* manganese(III) fluoride (MnF3) (Pm-3m, No. 221), alternating spin-up and spin-down (110) planes: PBEsol total magnetic moment per atom 0.00 Bohr magnetons per atom
* Ti3In5 (Pmmm, No. 47): PET-OMat-S (machine-learned potential) Hill shear modulus 39.05 GPa, Young's modulus (Voigt–Reuss–Hill average) 101.1 GPa, Poisson's ratio (Hill) 0.295, aggregate compressional wave velocity VP 4.283 km/s, speed of sound (shear waves, polycrystal) 2.311 km/s, Debye temperature (elastic) 281.2 K
* Hf2CSb (P63/mmc, No. 194): SevenNet-0 (machine-learned potential) minimum optical phonon frequency ω_min at the Γ point (imaginary modes negative) 41.79 cm-1
* Ti2ZrMoSe8 (P2/m): rVV10 density of electronic states g(E) within roughly 0.4 eV on either side of the Fermi level 0.486 states/eV per atom, electron spin polarization in an energy window around EF 5.93 %, maximum local spin moment 0.707 μ_B
* Ga2Al2P3Sb (Cm): PBEsol (remark: without LO-TO splitting) highest phonon wavenumber at q = 0 (without LO–TO splitting) 432 cm-1
* PdSn3 (Pmmn): optB88-vdW calculated bandgap 0.00 eV
* NbPt3 (P21/m), at 5 GPa: r2SCAN volume per atom 15.4 Å³/atom [measured: NbPt3 (P21/m) at ambient pressure: volume 15.35 Å³/atom (diffraction)]
* Co6HfZrTiSi6 (Fmm2, No. 42): HSE06 volume per atom 12.8 Å³/atom
* Sr2Fe4GeP3 (Amm2, No. 38), applied [100]–[010] shear of +2.25%: PBEsol density of electronic states g(E) within roughly 0.2 eV on either side of the Fermi level 0.533 states/eV per atom, E_strained − E_unstrained 2.088 meV atom⁻¹, shear stress σs 1.854 GPa
* TiWNiAl5 (P2, No. 3): LDA+SOC density of electronic states g(E) within roughly 0.2 eV on either side of the Fermi level 0.614 states/eV per atom
* beta-CuCNS (R3m, No. 160), biaxial ε∥ = -2%, (10-10) plane: HSE06 unit-cell parameter c 16.09 Å, calculated density 2.844 g/cm^3, mean nearest-neighbour (NN) spacing 1.470 Å, minimum first-shell coordination distance d_min of C 1.159 Å, distance from C to its farthest first-shell neighbor 1.159 Å [measured: unstrained CuCNS (β, 3R, R3m): a = 3.856, c = 16.453 Å (single crystal, X-ray diffraction); unstrained CuCNS (phase not stated): density 2.85 g/cm³ (288 to 298 K)]
* Hf8FeCoZn2 (I4/mmm, No. 139): HSE06 total magnetic moment per atom 0.13 Bohr magnetons per atom
* YMn2P2 (I4/mmm, No. 139): MACE-MPA-0 (machine-learned potential) Hill shear modulus 78.18 GPa, Young's modulus (Voigt–Reuss–Hill average) 197.9 GPa, elastic tensor component C11 256.8 GPa, elastic tensor component C12 101.0 GPa, elastic tensor component C13 97.95 GPa, elastic tensor component C33 180.4 GPa
* La2NiSb (Pnma, No. 62), uniaxially strained by +2% along [001]: r2SCAN distance from La to its farthest first-shell neighbor 2.990 Å, average transverse strain -0.570 %
* Cs2ZrClBr5 (I4mm, No. 107): HSE06 (remark: doubtful: it includes the strain energy of another functional's geometry) formation energy per atom -1.94 eV atom⁻¹
* Nb2Ru3Sn2 (R3m, No. 160): PET-OMAD-S (machine-learned potential) (remark: without LO-TO splitting) highest phonon wavenumber at q = 0 (without LO–TO splitting) 237 cm-1